DFT results

Y₂GeSiO₇ (space group Cm) was studied in r2SCAN meta-GGA, where its shortest Ge–neighbor distance in the first coordination shell equals 1.734 Å and its longest Ge–neighbour distance in the first coordination sphere equals 1.753 Å.
GeV₂Te₄ (space group I4̄m2) (fixed GeSb₂Te₄ cell) was studied in GGA-PBEsol, where its mean density of states in a window of roughly ±0.2 eV centred on E_F equals 0.814 states/eV per atom, its spin polarisation near the Fermi level equals 98.09 % and its largest single-site spin moment (m_max) equals 2.247 Bohr magnetons.
Within DFT-LDA, Ge₂Si (space group P3m1) is found to have a G_H of 59.64 GPa, a Hill-averaged Young's modulus of 143.9 GPa, a C11 of 169.3 GPa, a C12 of 44.12 GPa and a C13 of 32.54 GPa.
As measured, unstrained BP (F-43m) has a band gap of 2.1 eV (indirect). Within GGA-PBE, zinc-blende BP (space group F-43m) (-1.5% biaxial strain in the (001) plane) is found to have a computed VBM–CBM gap of 1.02 eV.
RuFe₂Ni (space group P4/mmm) (+2% axial strain in the [001] direction) was studied in r2SCAN meta-GGA, where its net magnetic moment μ equals 1.93 μB per atom.
Within r2SCAN meta-GGA, a sheet of In2TaNbP4Br4 (remark: doubtful) is found to have an ionization potential of 6.11 eV.
Within GFN1-xTB (tight binding), ordered Ga₀.₇₅Al₀.₂₅As (space group P3m1) (remark: without LO-TO splitting) is found to have a highest optical phonon frequency at Γ of 329 cm^-1.
Within vdW-DF-C09, TaSiCSn (space group R3m) is found to have a mean density of states in a window of roughly ±0.2 eV centred on E_F of 0.538 states/eV per atom and a Fermi-surface average of v_F of 4.682 10⁵ m/s.
As measured, Fe (Im-3m) has a shear modulus of 82 GPa (α, 293 K), a Young's modulus of 200 GPa (α) and a C11 of 243.1 GPa (bcc). Within GGA-PBEsol, bcc Fe (space group Im3̄m) is found to have a mean density of states in a window of roughly ±0.2 eV centred on E_F of 0.946 states/eV per atom, a Fermi-surface average of v_F of 4.142 10⁵ m/s, a spin polarisation near the Fermi level of 45.08 %, a G_H of 102.3 GPa, a Hill-averaged Young's modulus of 266.1 GPa and a C11 of 323.9 GPa.
BaMgAgN (space group F4̄3m) was studied in GGA-PBEsol, where its lowest ω_opt(Γ) (< 0 if imaginary) equals -168.6 cm^-1.
YNbO₄ (space group I4̄m2) (at a pressure of 8 GPa) was studied in GGA-PBEsol, where its (V − V_0)/V_0 equals -4.449 %.
ordered W₀.₅Mo₀.₅HfS₂.₅Se₁.₅ (space group Pm) was studied in r2SCAN+D3(BJ), where its average volume per atom equals 20.9 Å³ per atom.
Within PET-MAD-S 1.6 (machine-learned potential), ordered Ga₀.₁₂₅Al₀.₈₇₅P (space group Pm) is found to have a G_H of 48.24 GPa, a Hill-averaged Young's modulus of 120.8 GPa, a ν_H of 0.253, a Vickers hardness predicted by an empirical model of 7.284 GPa, a polycrystalline longitudinal sound velocity of 7.551 km/s and a v_t (polycrystal) of 4.344 km/s.
La₄Pt₃O₁₀ (space group I4/mmm) was studied in MACE-MPA-0 (machine-learned potential), where its average volume per atom equals 14.0 Å³ per atom.
Cs₂Rb₂Fe₃O₅ (space group P1̄) was studied in PBE+U, where its largest single-site spin moment (m_max) equals 3.690 Bohr magnetons.
Within DFT-LDA, Hf₂Pd (space group I4/mmm) (remark: doubtful: the cell isn't fully relaxed) is found to have a mean density of states in a window of roughly ±0.2 eV centred on E_F of 1.564 states/eV per atom and a Fermi-surface average of v_F of 2.556 10⁵ m/s.
Within GGA-PBE, Sc3Zn2InO8 (space group Cm) (+0.5% biaxial strain in the (010) plane) is found to have a harmonic average of the effective mass of holes over crystal directions of 1.017 m_0, a strain energy of 0.321 meV per atom and a mean in-plane stress σ_∥ (positive = tensile) of 1.009 GPa.
Experiment gives HfSn (P213) a volume of 21.88 Å³/atom (diffraction). HfSn (space group Pm-3m) was studied in MACE-MPA-0 (machine-learned potential), where its average volume per atom equals 22.5 Å³ per atom.
A free-standing 2D crystal of GeBi₂Te₄ (biaxial in-plane strain ε = +4%) was studied in GGA-PBE, where its computed VBM–CBM gap equals 0.00 eV.
Si3GeSn2 (space group I-4m2) (+2.25% shear strain between [001] and [110]) was studied in GGA-PBEsol, where its strain energy equals 2.042 meV per atom and its tangential stress equals 1.175 GPa.
Hf₂CoPd₂Si₄ (space group Imm2) was studied in GGA-PBEsol, where its ΔE_f equals -0.38 eV/atom.
ordered Ga₀.₅Al₀.₅Sb (space group P3m1) (-0.5% (101̄0) biaxial strain) was studied in GGA-PBEsol, where its average volume per atom equals 28.7 Å³ per atom.
HfSi₃O₈ (space group Immm) was studied in GGA-PBE, where its bulk modulus B equals 239 GPa.
FeMgO₂ (space group C2/m) was studied in DFT-LDA (remark: not the ground state), where its computed VBM–CBM gap equals 0.00 eV.
Within EAM (force field), TiTa (space group Cmmm) (+1% (010) biaxial strain) is found to have an average volume per atom of 18.1 Å³ per atom.
Pd₃Sb (space group I4̄) was studied in GGA-PBEsol (remark: doubtful: it includes the strain energy of another functional's geometry), where its ΔE_f equals -0.30 eV/atom.
A free-standing 2D crystal of PtS₂ was studied in GGA-PBE, where its ionization potential equals 6.36 eV.
PbCd₃Se₄ (space group Cm) (-1.2% (100) biaxial strain) was studied in DFT-LDA, where its unit cell dimension a equals 15.17 Å, its b-axis lattice constant equals 4.285 Å, its lattice constant c equals 6.894 Å, its mass per unit volume equals 6.614 g/cm^3, its average nearest-neighbor distance equals 2.624 Å and its shortest Cd–neighbor distance in the first coordination shell equals 2.554 Å.
AsTaS₄ (space group Cmmm) was studied in PW91, where its mean density of states in a window of roughly ±0.2 eV centred on E_F equals 0.234 states/eV per atom.
Within PBE0@PBE, Ga4SeS3 (space group P3m1) (+1.5% biaxial strain in the (0001) plane) is found to have a computed VBM–CBM gap of 2.48 eV.
When unstrained SiO2 (phase not stated) is measured, the band gap is 9.0 eV (300 K). Within GGA-PBEsol, alpha-cristobalite SiO2 (space group P41212) (-1.5% uniaxial strain along [001]) is found to have a computed VBM–CBM gap of 5.51 eV.
Within MACE-MPA-0 (machine-learned potential), WMo (space group Ama2) (+0.8% biaxial strain in the (010) plane) is found to have an average volume per atom of 16.1 Å³ per atom.